Compound; Space group; System; Functional; Remark; Result; experimental value
ordered Mg0.5Zn0.5O; P3m1; -; hybrid DFT (HSE06); -; "calculated largest gap near EF 3.391 eV; calculated E_gap (HOMO-LUMO) 3.391 eV"; Mg0.5Zn0.5O (alloy, P63mc): band gap 4.5 eV (film)
CeNi2GaAs; I4mm; -; DFT-PBEsol; without LO-TO splitting; highest-frequency Γ mode without LO–TO splitting 258 1/cm; -
GaIn2PSb2; Imm2; -; MACE-MPA-0 (machine-learned potential); -; atomic volume 30.4 Å³/atom; -
ordered PbS0.8Te0.2; R-3m; (11-20) face, d_slab = 4.3 Å; HSE03; -; calculated band gap 2.08 eV; -
HfTa2NbC4; C2/m; (010) surface, 6.3 Å film; DFT (r2SCAN); -; workfunction 3.91 eV; -
In4Ga3P6As; Cm; -; PET-MAD-S 1.6 (machine-learned potential); -; "arithmetic mean of the Voigt and Reuss shear moduli 37.58 GPa; VRH Young's modulus 95.16 GPa; ν_VRH 0.266; Vickers hardness predicted by an empirical model 5.675 GPa"; -
PtHfS2Se2; Pm; nanosheet, layer number N = 1; PET-MAD-S 1.6+D3(BJ) (machine-learned potential); -; formation enthalpy -0.93 eV per atom; -
Zr4Hf4SiCN6; P2/m; -; DFT-PBE; doubtful: the cell and its end members may not have kept one structure; mixing energy relative to Hf2Zr2CN3 and Hf2Zr2SiN3 in the R-3m structure 108.5 meV/atom; -
Ni6FeMn; Fm-3m; neutral Ni on the Fe site (Ni(Fe)), 32-atom supercell, referenced to the pure elements; DFT-PBEsol; -; E_form 0.64 eV; -
BiTlSe2; R-3m; (11-20) face, d_slab = 4.3 Å; HSE03; -; ionisation energy 5.30 eV; -
WC-type NbN; P-6m2; -; DFT (r2SCAN); -; atomic volume 10.9 Å³/atom; volume 10.44 Å³/atom (diffraction)
Au2Y3; -; thin film exposing the (100) face, approximately 8 Å thick, with Ag on the outermost Au sites; DFT-PBEsol; -; DOS within ~0.2 eV of EF 1.226 states/eV per atom; -
FeB-type PtY; Pnma; -; PW91; -; calculated band gap 0.00 eV; -
PbAgLi2; -; thin film exposing the (110) face, approximately 9 Å thick, with Sb on the outermost Pb sites; DFT-PBEsol; doubtful; workfunction 3.94 eV; -
AlYO3; Imma; Cd substitutional on Y (Cd(Y)), 1 out of 8; DFT (r2SCAN); -; "unit cell dimension a 5.189 Å; b lattice parameter 7.429 Å; cell length c 5.248 Å; ⟨d⟩ from the doped site to its 5 NNs 2.352 Å; lattice volume change on a per-atom basis 0.082 %"; -
SnBiSbTe4; R3m; sheet, 2 layers; hybrid DFT (HSE06); -; calculated band gap 0.69 eV; -
ordered Ga0.5Al0.5Sb; R3m; (11-20) face, d_slab = 10.9 Å; DFT-PBEsol; -; calculated lowest direct band-gap energy E_dir 0.626 eV; -
delta-TiN; -; (001) face, d_slab = 6.4 Å; RPBE; doubtful: it includes the strain energy of another functional's geometry; E_surf 1.11 J/m2; -
T2-Al2MgC2; P-3m1; (10-11) face, d_slab = 5.2 Å; GLLB-SC; -; calculated band gap 2.81 eV; -
ordered W0.5Mo0.5Te2; Cm; nanosheet, 2 ML; AM05; doubtful; ionisation energy 4.74 eV; -
GeSiCSn; P3m1; Sb substitutional on Sn (Sb(Sn)), 1 out of 9; DFT-PBEsol; -; substitution energy E_sub 1.25 eV; -
AlCuPt; Ima2; -; SevenNet-0 (machine-learned potential); doubtful: it relaxed to a cell whose proportions differ from the given one's by over 8%; lowest optical phonon frequency at Γ (imaginary shown as negative) -37.87 1/cm; -
Mg2SiO4; Pbam; (010) face, d_slab = 4.4 Å; rigid-ion Morse (force field); -; E_surf 1.84 J/m2; -
gamma-TiAl; P4/mmm; (110) surface, 12.0 Å film; DFT-PBEsol; -; workfunction 4.15 eV; -
GeSb2SeTe3; R3m; -; MACE-MPA-0 (machine-learned potential); doubtful: it includes the strain energy of another functional's geometry; formation enthalpy -0.17 eV per atom; -
InScO3; R-3; (0001) face, d_slab = 9.5 Å; DFT (LDA); -; E_surf 1.41 J/m2; -
NbHfCN; R3m; S substitutional on N (S(N)), 1 out of 7; DFT (LDA); -; DOS within ~0.4 eV of EF 0.321 states/eV per atom; -
ordered Sc0.25In0.25Al0.5N; P3m1; (11-20) face, d_slab = 6.6 Å; B3LYP; -; electron affinity (EA) 2.68 eV; -
SnZrBa2O6; P4/mmm; -; rigid-ion Morse (force field); -; "C44 89.41 GPa; ν_VRH 0.254; vL (polycrystal) 6.658 km s⁻¹; polycrystalline shear wave velocity 3.824 km s⁻¹; Debye temperature from elastic constants 519.6 K"; -
TiO2-II; Pbcn; (100) surface, 9.2 Å film; revPBE; -; ionisation energy 7.64 eV; TiO2 (anatase, I41/amd): ionisation energy 7.3 eV (valence band maximum relative to vacuum)
CuO; P42/mmc; (101) surface, 10.1 Å film; PBEsol+D3(BJ); -; DOS within ~0.2 eV of EF 0.590 states/eV per atom; -
SnGeSeTe; Cm; -; PET-OMat-S (machine-learned potential); -; atomic volume 28.6 Å³/atom; -